When Pt2In3Ga (space group P-4m2) (ε = +2% along [100], all other strain components zero) is calculated with GGA-PBE, the average nearest-neighbor distance ⟨dNN⟩ is 2.749 Å, the shortest Pt nearest-neighbour distance is 2.712 Å and the first-shell Pt bond distance (max.) is 2.832 Å.
When Sr2ZrTiO6 (space group I4/m) (under 1.5 GPa pressure) is calculated with GGA-PBE, the volume is 13.2 Å³ per atom.
When a 2D sheet of VReS4 (strained +2% along both in-plane axes) is calculated with GLLB-SC, the calculated direct gap Eg,dir is 1.445 eV.
When AgBi3 (space group Pm-3m) is calculated with MACE-MPA-0 (machine-learned potential), the formation energy from the elements is 0.14 eV per atom.
When Bi2Sb2S3Te3 (space group Cm) (-0.75% [010] uniaxial strain) is calculated with PBE+D3(BJ), the first-shell Bi bond distance (max.) is 3.207 Å and the average transverse strain is 0.247 %.
When CdNiCl4 (space group C2/m) (-2.4% uniaxial strain along [010]) is calculated with PBE0, the calculated band-gap energy is 5.05 eV.
When Li4H3O3I (space group P21/m) is calculated with HSE06@PBE, the calculated direct gap Eg,dir is 5.470 eV.
When Rh5PtB6 (space group R32) (-0.5% biaxial strain in the (0001) plane) is calculated with GGA-PBEsol, the cell parameter a is 5.896 Å, the lattice constant c is 12.05 Å, the D_calc is 10.63 g/cm³, the average nearest-neighbor distance ⟨dNN⟩ is 2.087 Å, the shortest Rh nearest-neighbour distance is 2.177 Å and the first-shell Rh bond distance (max.) is 2.213 Å.
We ran SCAN on NbMo (space group Cmmm) and found that its volume is 16.6 Å³ per atom.
When Ti2CN (space group P4/mmm) (under 4 GPa pressure) is calculated with GGA-PBEsol, the volume is 9.5 Å³ per atom.
When cubic zirconia is calculated with GGA-PBE, the bulk modulus B is 239 GPa. In experiments on ZrO2 (cubic, Fm-3m), the bulk modulus is 239 GPa (film, nanostructure, nanocrystalline, 5-10 nm grains, stabilizer-free, derived from indentation, nanoindentation).
We ran SevenNet-l3i5 (machine-learned potential) on Mg2Sn2STe3 (space group Pmmm) (+4.5% biaxial (001) strain at constant perpendicular cell length) and found that its strain energy is 34.59 meV atom⁻¹ and its direction-averaged in-plane stress σip (positive for tension) is 4.005 GPa.
We ran MEAM (force field) on MnFe3 (space group P2/m) ([001]–[010] shear strain: +3.38%) and found that its strain energy is 4.215 meV atom⁻¹ and its shear stress σs is 3.366 GPa.
When CuAu-I ordered InGaAs2 (space group P-4m2) is calculated with LDA, the volume is 24.8 Å³ per atom.
We ran GGA-PBEsol on CaZn2PBi (space group Pmmm) and found that its D(E) averaged from about 0.2 eV below to about 0.2 eV above EF is 0.201 states/eV per atom.
We ran GGA-PBEsol on Mg3Zn2O5 (space group I4/mmm) and found that its εs is 14.6.
When germanium disulfide (GeS2) (space group Ibam) ((001)-plane biaxial strain: +1.2%) is calculated with SCAN, the calculated direct gap Eg,dir is 2.352 eV.
When lithium potassium molybdate (KLiMoO4) (space group Cm) is calculated with GGA-PBE, the conduction-band effective mass is 2.92 mₑ.
We ran GGA-PBEsol on a 2D sheet of CrMoO6 (strained +0.5% along both in-plane axes) (remark: doubtful) and found that its ionisation energy is 8.68 eV.
We ran HSE06@PBE on a 2D sheet of MoSTe and found that its calculated direct gap Eg,dir is 2.032 eV.
When CrTi3ZrN5 (space group I4mm) is calculated with r²SCAN, the D(E) averaged from about 0.2 eV below to about 0.2 eV above EF is 0.352 states/eV per atom, the electron spin polarization in an energy window around EF is -7.10 % and the maximum atom-resolved spin moment is 2.280 μB.
We ran MACE-MPA-0 (machine-learned potential) on VWSi4 (space group C2/m) ((001)-plane biaxial strain: +3%) and found that its volume is 13.7 Å³ per atom.
When CoFeNi2 (space group Pmmm) is calculated with MACE-MPA-0 (machine-learned potential) (remark: not the ground state), the bulk modulus B is 202 GPa.
We ran GFN1-xTB (tight binding) on Ga3AlP2As2 (space group Pm) (+1.6% biaxial (001) strain at constant perpendicular cell length) and found that its strain energy is 5.329 meV atom⁻¹ and its direction-averaged in-plane stress σip (positive for tension) is 2.272 GPa.
When zirconium tetrachloride (ZrCl4) (space group P2/c) ((010)-plane biaxial strain: +2.4%) is calculated with HSE06@PBE, the calculated band-gap energy is 5.19 eV.
We ran GGA-PBE on Sr2IrO2S2 (space group Imm2) and found that its formation energy from the elements is -1.44 eV per atom.
When WMo (space group Imma) (+1.2% [010] uniaxial strain) is calculated with GGA-PBEsol, the cell parameter a is 3.137 Å, the b-axis length is 4.500 Å, the lattice constant c is 8.844 Å, the D_calc is 14.88 g/cm³, the average nearest-neighbor distance ⟨dNN⟩ is 2.710 Å and the shortest W nearest-neighbour distance is 2.710 Å.
When ZrMo3S8 (space group Pmm2) is calculated with LDA, the calculated band-gap energy is 0.00 eV.
When HZO (HfZrO4) (space group Cmmm) (under 4 GPa pressure) is calculated with GGA-PBEsol, the εs is 28.5. In the lab, Hf0.5Zr0.5O2 (ferroelectric orthorhombic, Pca21) shows a static permittivity of 40 (film, 10 nm, C-V measurement).
When Mg2AgSn2 (space group I4_1/amd) ((100)-plane biaxial strain: +2.25%) is calculated with SevenNet-l3i5 (machine-learned potential), the volume is 24.3 Å³ per atom.
When Sc2AlN3 (space group Immm) is calculated with GGA-PBEsol, the cell parameter a is 3.057 Å, the b-axis length is 4.410 Å, the lattice constant c is 9.146 Å, the D_calc is 4.280 g/cm³ and the average nearest-neighbor distance ⟨dNN⟩ is 2.125 Å.
When RuCoNi2Al4 (space group R-3m) ((0001)-plane biaxial strain: +1.6%) is calculated with GGA-PBE, the volume is 12.7 Å³ per atom.